formula	space group	system	theory	remark	result	expt.
rubidium tantalum fluoride RbTaF3	Pm-3m	under biaxial strain of -2.25% in the (001) plane	r2SCAN	-	min. optical phonon freq. at Γ (imag. as negative) 77.08 cm^-1	-
LaLu3N2Se2F2	Cm	+1% biaxial strain in the (010) plane	r2SCAN	-	strain energy per atom 1.594 meV/atom; mean in-plane stress (negative in compression) 1.322 GPa	-
scheelite-type HfSiO4	I4_1/a	ε_biax = +2.4% in the (110) plane, all other strains zero	HSE06	-	theoretical energy gap 6.5 eV	unstrained HfSiO4 (amorphous): band gap 6.0 eV
intermetallic InY4Zn2Al	R-3m	-	PBEsol	-	electronic DOS in a window of about ±0.2 eV centered on the Fermi energy 0.663 states/eV per atom; Voigt–Reuss–Hill shear modulus 39.42 GPa; Young's modulus E in the Hill approximation 98.95 GPa; C11 133.7 GPa; C12 40.25 GPa; C13 28.65 GPa	-
La6Zn4AlGa	I4/mmm	-	AM05	-	electronic DOS in a window of about ±0.4 eV centered on the Fermi energy 0.873 states/eV per atom	-
RbRaF6	Pm-3	+1% uniaxial strain along [001]	r²SCAN+SOC	-	electronic DOS in a window of about ±0.2 eV centered on the Fermi energy 1.325 states/eV per atom; strain energy per atom 0.106 meV/atom; longitudinal stress in uniaxial tension (+) or compression (−) 0.172 GPa	-
La4Pd2Zn2BC	I4/mmm	-	N12-SX	-	theoretical energy gap 0.0 eV	-
copper gallium aluminum selenide Cu2GaAlSe4	I-42m	-	vdW-DF-cx	-	C33 86.48 GPa; C44 29.30 GPa; ν_VRH 0.349; polycrystalline longitudinal elastic wave velocity vl 4.420 km s⁻¹; aggregate shear-wave velocity VS 2.127 km s⁻¹; Debye temperature from elastic constants 253.6 K	-
barium strontium copper phosphide BaSrCu2P2	P-3m1	-	HSE06	-	K0 64 GPa	-
indium gallium zinc oxide InGaZnO4	R3m	uniaxial strain ∥ [11-20]: -1.5%	r2SCAN	-	static dielectric constant ε0 11	-
TiCu2	P6/mmm	-	PBEsol	-	min. optical phonon freq. at Γ (imag. as negative) 80.63 cm^-1; ρab (phonon-limited, 300 K) 28.00 uOhm cm; e-ph resistivity at 300 K (I ∥ c) 15.85 uOhm cm; dimensionless electron–phonon coupling λel-ph 0.512; electronic mean free path ℓ at 300 K 4.282 nm	-
HP-Bi2O3	P31c	+0.8% biaxial strain in the (0001) plane	PBEsol	-	strain energy per atom 0.752 meV/atom; mean in-plane stress (negative in compression) 0.951 GPa	-
magnetite (Fe3O4)	Fd-3m	-3% uniaxial strain along [001]	PBEsol	doubtful	min. optical phonon freq. at Γ (imag. as negative) 168.2 cm^-1	-
Ga2Al2N3As	P3m1	at 20 gigapascals	PBEsol	-	volume per atom 12 Å^3/atom	-
intermetallic MoPd3	R-3m	-	LDA	-	electronic DOS in a window of about ±0.2 eV centered on the Fermi energy 1.030 states/eV per atom; average electron speed at the Fermi level 3.902 10⁵ m/s	-
CdAs2	I4122	-	PBEsol	-	theoretical energy gap 0.3 eV	band gap 1.0 eV (approximate value, crystalline)
CsRbAgSb	Ama2	+3% biaxial strain in the (001) plane, other dimensions held	PBEsol	doubtful	one-third of the trace of the high-frequency dielectric tensor 6.902; mean long-wavelength refractive index 2.627	-
scandium aluminum nitride Sc5Al2N7	R-3m	under biaxial strain of +0.5% in the (0001) plane	PBEsol	without LO-TO splitting	top zone-centre optical mode 707 cm^-1	-
In3Al2AsSb4	R3m	at 2 gigapascals	HSE06	-	theoretical smallest valence-to-conduction band gap at the same k-point 0.414 eV	-
BeCdSeTe	Pmm2	-	PBEsol	without LO-TO splitting	top zone-centre optical mode 465 cm^-1	-
intermetallic La2ZnSn	Pmm2	-	PBEsol	-	average electron speed at the Fermi level 2.873 10⁵ m/s; direction-averaged Drude plasma frequency 2.824 eV; direction-averaged ρλ 26.15 10⁻¹⁶ Ω m²	-
intermetallic BaSr2Ga3	P-1	-	HSE06	doubtful: it includes the strain energy of another functional's geometry	ΔH_mix relative to BaGa (R-3m) and SrGa (R-3m) -0.716 meV/atom	-
NaBC	P-6m2	-	PBEsol	-	Debye temperature from elastic constants 998.7 K	-
Li3TaSe4	P-43m	on the lattice of Li3TaS4	HSE06+BSE	-	binding energy of the first direct exciton 1.515 eV; energy of the lowest optically active exciton 2.574 eV	-
B33 NiTi	-	under biaxial strain of -1.5% in the (001) plane	r2SCAN	-	volume per atom 13 Å^3/atom	unstrained NiTi (P21/m): volume 13.69 Å³/atom (diffraction)
titanium tin oxide TiSn2O6	P-31m	-	LDA	-	min. optical phonon freq. at Γ (imag. as negative) 74.29 cm^-1; one-third of the trace of the high-frequency dielectric tensor 5.748; mean long-wavelength refractive index 2.398; birefringence (ne − no) -0.004	-
GaAl5Sb5As	Cm	-	optB88-vdW	-	harmonic average of the effective mass of holes over crystal directions 0.156 mₑ	-
magnesium niobium nitride Mg2NbN3	C2/c	-	PET-MAD-S 1.6+D3(BJ) (machine-learned potential)	-	mean κ_lat (T = 300 K) 27.28 W/m·K; isotropic average of the lattice thermal conductivity tensor at 300 K in the absence of isotopic disorder 27.68 W/m·K	-
CdIn2GeSbAs3	Cm	-	HSE06	-	volume per atom 28 Å^3/atom	-
AsOF	R-3m	-	HSE06	-	D_calc 4.641 g cm⁻³; ⟨dNN⟩ 1.965 angstrom; a-axis length 3.795 angstrom; length of lattice vector c 18.92 angstrom; avg. NN distance at the As site (8 neighbors) 2.339 angstrom	-
intermetallic Sc2ZrZn3	P4/mmm	-	PBEsol	-	electronic DOS in a window of about ±0.2 eV centered on the Fermi energy 0.933 states/eV per atom; Voigt–Reuss–Hill shear modulus 46.17 GPa; Young's modulus E in the Hill approximation 118.9 GPa; C11 122.9 GPa; C12 77.57 GPa; C13 78.84 GPa	-
orthorhombic OsB2	Pmmn	+2% biaxial strain in the (001) plane	PBEsol	-	intrinsic resistivity at 300 K 34 uOhm cm	unstrained OsB2 (orthorhombic, Pmmn): resistivity 36 μΩ cm (ceramic, 300 K, four-probe ac resistivity)